beryllium mercury zinc telluride (BeHgZn₂Te₄) [I-4] by PBEsol → calculated bandgap 1.08 eV
rubidium yttrium chloride (Rb₃YCl₆) [R-3], in the Rb₃LaCl₆ lattice by r2SCAN → lowest q = 0 optical phonon frequency ν_opt (minus sign if imaginary) 51.61 cm⁻¹
B₃AlP₃As [Pmm2] by r2SCAN → heat of formation -0.28 eV per atom
LaNbO4 [I41/a], +1.6% biaxial strain in the (001) plane, other dimensions held by HSE06 → calculated minimum direct energy gap 5.864 eV, elastic strain energy 6.711 meV per atom, ⟨σ_∥⟩ (tension positive) 4.566 GPa [observed: unstrained LaNbO4 (monoclinic fergusonite, C2/c): band gap = 4.35 eV (powder, UV-vis diffuse reflectance)]
wurtzite aluminum nitride [P6₃mc] by PET-OMat-S+D3(BJ) (machine-learned potential) → volume per atom 10.4 Å3/atom [observed: volume = 10.43 Å³/atom (diffraction)]
Sc6CoNi3Zn2 [I4mm] by N12 → heat of formation -0.39 eV per atom
cesium silver sulfide (CsAgS) [P-6m2] by MS0 → m_e* 0.14 mₑ
ZrPtCoAl intermetallic [F-43m] by HISS (remark: not the ground state) → volume per atom 15.6 Å3/atom
ordered ZnS₀.₅Se₀.₅ [I-42d] by PBEsol → volume per atom 20.7 Å3/atom
ordered Al₀.₅In₀.₅SiS₃ [Cm] by r2SCAN+D3(BJ) → volume per atom 20.9 Å3/atom
Sr2Pt2Si5Ge [Amm2] by SevenNet-l3i5 (machine-learned potential) → arithmetic mean of the Voigt and Reuss shear moduli 26.90 GPa, VRH Young's modulus 73.46 GPa, largest normal-mode wavenumber at the simulation cell's Brillouin-zone center 387.8 cm⁻¹, enthalpy of mixing ΔH_mix from the I4mm end members SrPtGe₃ and SrPtSi₃ -10.96 meV per atom, Hill-averaged Poisson ratio 0.366, longitudinal sound velocity v_l (polycrystalline) 4.350 km/s
CuHg2BS4 [I-4], +0.75% uniaxial strain along [100] by PBEsol → elastic strain energy 0.187 meV per atom, applied uniaxial stress (σ > 0 for tension) 0.427 GPa